First-principles data

crystal & space group & experiment & method & result \\
\hline
Th3B2C3 & P2/m & - & PBEsol, harmonic & lowest optical phonon at Γ (negative if imaginary) by PBEsol 80 cm⁻¹; highest phonon at Γ without the LO shift by PBEsol 1058 cm⁻¹; lowest phonon among the waves that double the cell (negative if imaginary) by PBEsol -47 cm⁻¹; most imaginary phonon (negative, or 0 if there is none) by PBEsol -47 cm⁻¹; top of the phonon spectrum by PBEsol 1058 cm⁻¹ \\
MgReH9 & R3 & - & r2SCAN with spin-orbit coupling & spin splitting at the valence edge in r2SCAN 48 meV; Rashba coefficient of the valence edge in r2SCAN 0.24 eV Å; share of the valence edge's spins on one axis in r2SCAN 100 %; spin splitting at the conduction edge in r2SCAN 0.000 meV; Rashba coefficient of the conduction edge in r2SCAN 0.03 eV Å \\
Ti5In3 & P4/mmm & - & DFT (r2SCAN) & density 6.46 g/cm³; cohesive energy 4.06 eV/atom; states at Fermi level 0.529 per eV per atom \\
cobalt oxide (CoO) & P42/mnm & CoO (Fm-3m): volume = 9.71 Å³/atom (diffraction) & r2SCAN+U & volume 12.5 Å³/atom \\
intermetallic Li3EuAg2 & P6/mmm & - & DFT-PBE & density 5.06 g/cm³; energy above competing phases 9 meV/atom; cohesive energy 2.18 eV/atom; states at Fermi level 0.56 per eV per atom \\
Zr6CoHgSe & P-6 & - & DFT (r2SCAN) & density 8.08 g/cm³; energy above competing phases 21 meV/atom; cohesive energy 5.15 eV/atom; states at Fermi level 1.10 per eV per atom \\
francium magnesium tin telluride (Fr2MgSnTe4) & I-42m & - & hybrid DFT (HSE06) & theoretical least direct gap 2.22 eV \\
lithium lanthanum germanide (Li6LaGe2) & P-3m1 & - & r2SCAN+rVV10 & formation energy -0.40 eV/atom \\